DFT results

La2RuAlO6 [P4/mmm] was studied in GGA-PBEsol, where its net magnetic moment μ equals 0.00 μB/atom.

rhombohedral NaNbO3 [R3m, no. 160] (+2.4% biaxial strain in the (0001) plane, other dimensions held) was studied in GGA-PBEsol, where its E(ε) − E(0) equals 14.04 meV per atom and its average of the two in-plane principal stresses (tension taken as positive) equals 7.561 GPa.

trigonal TaSi5C6 [P3m1, no. 156] was studied in PET-MAD-S 1.6 (machine-learned potential) (remark: without LO-TO splitting), where its ω_max(Γ) equals 878 cm-1.

Ga2SeS [P63mc] was studied in PBEsol+D3, where its calculated band gap equals 1.09 eV.

Within DFT-LDA, trigonal ordered AlTe0.25Se0.25S0.5 [P3m1, no. 156] (at 6 GPa) is found to have a cell volume per atom of 20.9 Å3/atom.

orthorhombic Ta2ZnSn [Pmmm, no. 47] (+1.6% biaxial strain in the (001) plane, other dimensions held) was studied in DFT-LDA, where its near-Fermi-level density of states (DOS, window half-width ≈ 0.2 eV) equals 0.560 states/eV per atom.

cubic TiPtSi [F-43m, no. 216] was studied in GGA-PBEsol, where its lowest optical-branch frequency at the BZ center (negative for an imaginary mode) equals 258.4 cm-1, its average high-frequency dielectric constant equals 17.94, its polarization-averaged long-wavelength refractive index equals 4.236 and its Δn (ne − no) equals 0.000.

Within GGA-PBE, cubic AuS [F-43m, no. 216] is found to have a bulk modulus B0 of 68 GPa.

Within rSCAN, rock-salt HfC is found to have a ΔEf of -1.19 eV atom⁻¹. Measurements on HfC (Fm-3m) find a formation enthalpy of -208 kJ/mol (298 K).

trigonal Ga3P2As [P3m1, no. 156] was studied in DFT-LDA, where its ΔEf equals -0.39 eV atom⁻¹.

Ga4AlP4As [R3m] was studied in r²SCAN (remark: doubtful: it includes the strain energy of another functional's geometry), where its ΔEf equals -0.55 eV atom⁻¹.

Within WC, tetragonal ordered Ta0.5Nb0.5Al3 [P4/mmm, no. 123] (+1% biaxial strain in the (001) plane) is found to have a near-Fermi-level density of states (DOS, window half-width ≈ 0.2 eV) of 0.134 states/eV per atom.

CsCl-type AgCl was studied in GGA-PBEsol, where its relative energy E_rel (reference: Cmcm structure) equals 65.22 meV per atom.

orthorhombic Sb2SiO5 [Cmc21, no. 36] was studied in GGA-PBE, where its cell volume per atom equals 14.1 Å3/atom.

Al was studied in GGA-PBE, where its cell volume per atom equals 16.4 Å3/atom. In experiments on it, the volume is 16.41 Å³/atom (diffraction).

Within PBEsol+SOC, monoclinic ordered In0.5Al0.5Sb [Cm, no. 8] (+1% biaxial strain in the (100) plane) is found to have a near-Fermi-level density of states (DOS, window half-width ≈ 0.2 eV) of 0.446 states/eV per atom.

NiAs-type NiBi [P63/mmc, no. 194] was studied in optB88-vdW, where its near-Fermi-level density of states (DOS, window half-width ≈ 0.2 eV) equals 0.671 states/eV per atom and its mean Fermi speed equals 6.099 10⁵ m/s.

orthorhombic NbCoCu [Imma, no. 74] (+1.2% uniaxial strain along [001]) was studied in GGA-PBEsol, where its cell volume per atom equals 12.8 Å3/atom.

cubic Sr3Cd [Fm-3m, no. 225] was studied in GGA-PBE (remark: without LO-TO splitting), where its ω_max(Γ) equals 111 cm-1.

In2GaAlO6 [Cm] was studied in LAK (remark: doubtful), where its direction-averaged hole mass mh (harmonic mean) equals 2.101 m0.

hexagonal WTaSe2Te2 [P-6m2, no. 187] (+0.8% uniaxial strain along [1-100]) was studied in rev-vdW-DF2, where its average lateral strain equals -0.177 %.

Within GGA-PBE, Ga2AlN3 [P-3m1] (at 8 GPa) is found to have a cell parameter a of 2.941 Å, a unit cell dimension c of 7.211 Å, a density of 6.407 g/cc and a nearest-neighbor distance averaged over all atoms of 2.068 Å.

hexagonal Gd2O3 [P-3m1, no. 164] (-1% biaxial strain in the (0001) plane) was studied in GGA-PBEsol, where its (0001) out-of-plane strain equals 1.141 %.

tetragonal KNbO3 [P4mm, no. 99] (-2.25% uniaxial strain along [110]) was studied in HSE, where its calculated band gap equals 2.94 eV.

Within mBJ, tetragonal ordered SrHf0.5Ti0.5O3 [P4/mmm, no. 123] (at 12 GPa) is found to have an electron band mass of 0.87 m0.

CsBaClI2 [P4/mmm] was studied in GGA-PBE, where its cell volume per atom equals 56.0 Å3/atom.

RbCa2Nb3O10 [P4/mmm] was studied in GGA-PBEsol, where its calculated minimum vertical band gap equals 2.029 eV.

Within GFN1-xTB (tight binding), rhombohedral ordered Si0.5Ge0.5 [R-3m, no. 166] is found to have an elastic modulus C44 of 34.23 GPa.

Within GGA-PBEsol, Mn3PtNi2Sb3 [P3m1] is found to have a ΔEf of -0.19 eV atom⁻¹.

A sheet of Sb2STe2 was studied in PBE+D3(BJ) (remark: doubtful), where its EA equals 4.84 eV.

monoclinic LaLuO3 [C2/m, no. 12] was studied in MACE-MPA-0+D3(BJ) (machine-learned potential), where its cell volume per atom equals 14.2 Å3/atom.

trigonal GaAlNAs [P3m1, no. 156] (+0.8% biaxial strain in the (0001) plane) was studied in PET-MAD-S 1.6 (machine-learned potential), where its E(ε) − E(0) equals 1.193 meV per atom and its average of the two in-plane principal stresses (tension taken as positive) equals 1.475 GPa.